First-principles data

1. Ca2RuBiO6 (calcium ruthenium bismuth oxide) in C2/m: PET-OMat-S (machine-learned potential) average volume per atom 14 Å3/atom
2. C14H24Pb2 in C2/m: r²SCAN+D3(BJ) average volume per atom 11 Å3/atom
3. tellurium (Te) in P3121: GGA-PBEsol (remark: doubtful: it relaxed to a cell whose proportions differ from the given one's by over 8%) average volume per atom 32 Å3/atom [measured: volume = 33.99 Å³/atom (diffraction)]
4. ZrW2NbC4 (zirconium tungsten niobium carbide) in C2/m, +0.8% biaxial strain in the (001) plane: PET-OMat-S (machine-learned potential) average volume per atom 11 Å3/atom
5. CsPbInCl6 (cesium lead indium chloride) in P312, -1.5% biaxial strain in the (0001) plane: r2SCAN meta-GGA average volume per atom 37 Å3/atom
6. double perovskite LiLa2RuO6, -1.2% biaxial strain in the (001) plane: r2SCAN meta-GGA average volume per atom 12 Å3/atom [measured: unstrained LiLa2RuO6 (P21/c): volume = 12.20 Å³/atom (diffraction)]
7. L21 NbCo2Al: DFT-LDA average volume per atom 12 Å3/atom
8. MnRu3 intermetallic in Pmmn, -1.2% biaxial strain in the (001) plane: GGA-PBEsol average volume per atom 12 Å3/atom
9. Y2WMoGe2C in Cm, +1.5% uniaxial strain along [001]: GGA-PBEsol average volume per atom 18 Å3/atom
10. B5AlP5As in P3m1, -1.5% uniaxial strain along [11-20]: r2SCAN meta-GGA average volume per atom 13 Å3/atom
11. ZrSnPtS6 (zirconium tin platinum sulfide) in P-31c: rev-vdW-DF2 average volume per atom 22 Å3/atom
12. Nb2W5 intermetallic in R-3m: r2SCAN meta-GGA average volume per atom 16 Å3/atom
13. Ir2CoZn intermetallic in C2/m, spins parallel: GGA-PBEsol average volume per atom 13 Å3/atom
14. Bi4SiSe8 in F-43m: MS-B86bl average volume per atom 31 Å3/atom
15. PuSi in Pm-3m: GGA-PBEsol average volume per atom 20 Å3/atom [measured: PuSi (Pnma): volume = 21.85 Å³/atom (diffraction)]
16. CaGe2O5 in P-1: r2SCAN meta-GGA average volume per atom 11 Å3/atom [measured: volume = 11.35 Å³/atom (diffraction)]